First-principles data

According to r2SCAN+rVV10, K2ZnBr4 (potassium tetrabromozincate) (space group P2_1) has an atomic volume of 32.1 Å³ per atom. Experimentally, K2ZnBr4 (P21) has a volume of 32.63 Å³/atom (144 K, diffraction).
At the r2SCAN+U level, MoCl3 (space group P-31m) shows an atomic volume of 26.6 Å³ per atom. In experiments on MoCl3 (C2/c), the volume is 22.32 Å³/atom (diffraction).
At the DFT-r2SCAN level, Ce2Fe4SiP3 (space group P4mm) shows an atomic volume of 14.9 Å³ per atom.
At the r2SCAN+rVV10 level, NaCl-type scandium bismuthide shows an atomic volume of 26.8 Å³ per atom.
At the DFT-PBE level, La5Ru2Sn (space group I4/mcm) shows an atomic volume of 29.0 Å³ per atom.
At the DFT-r2SCAN level, Mn2O3 (space group R-3) shows an atomic volume of 10.0 Å³ per atom. Measurements on Mn2O3 (Ia-3) find a volume of 10.43 Å³/atom (diffraction).
According to DFT-PBE, Li2MnF4 (space group R3m) has an atomic volume of 11.3 Å³ per atom.
At the optB86b-vdW level, Pb2(BF4)IF2 (space group Cmm2) shows an atomic volume of 18.5 Å³ per atom.